TPSS predicts that InGaPAs (R3m, no. 160) (-1.5% biaxial strain in the (0001) plane) has a calculated minimum direct energy gap of 0.162 eV.
MACE-MPA-0 (machine-learned potential) predicts that In$_{2}$SbSe (P4/mmm, no. 123) has a formation energy per atom of -0.26 eV atom⁻¹.
r²SCAN gives Sc$_{4}$CuPd$_{3}$ (P4/mmm, no. 123) a resistivity ρ at 300 K of 15.5 μΩ-cm.
HSE gives Cd4SSe3 (Pm) (+1.6% biaxial strain in the (001) plane) a calculated minimum direct energy gap of 1.518 eV, a strain energy of 3.330 meV/atom and a mean in-plane normal stress in the tension-positive convention of 1.186 GPa.
rVV10 predicts that InSBr (C2/m) has a formation energy per atom of -0.83 eV atom⁻¹.
optPBE-vdW gives β-HgS (+0.5% uniaxial strain along [001]) a calculated band gap E$_{g}$ of 0.00 eV. As measured, HgS (F-43m) has an optical gap of 0.54 eV (film, absorption edge from transmission and reflection).
HSE gives Nb5Ge (Cmmm) a bulk modulus K of 185 GPa.
r²SCAN predicts that CsLi$_{2}$ScBr$_{6}$ (R-3, no. 148) (remark: doubtful) has a directionally averaged hole effective mass (harmonic mean) of 1.169 m₀.
r2SCAN+rVV10 predicts that La4Si3GeO14 (Pm) has a directionally averaged hole effective mass (harmonic mean) of 1.994 m₀.
GGA-PBEsol gives ZnCo$_{3}$Al$_{2}$ (P4/mmm, no. 123) (on the lattice of MgCo3Al2) a basal-plane ρ$_{e}$-ph at 300 K of 5.514 μΩ-cm, a phonon-limited resistivity along the c axis at 300 K of 7.630 μΩ-cm, a λ of 0.067 and an average distance an electron travels between collisions at 300 K of 27.95 nm.
GGA-PBEsol predicts that CaNi$_{2}$Zn$_{2}$ (I4/mmm, no. 139) has a lowest optical phonon frequency at Γ (imaginary shown as negative) of 101.9 1/cm.
HISS predicts that CdHgTe2 (I-42d) has a calculated minimum direct energy gap of 0.999 eV.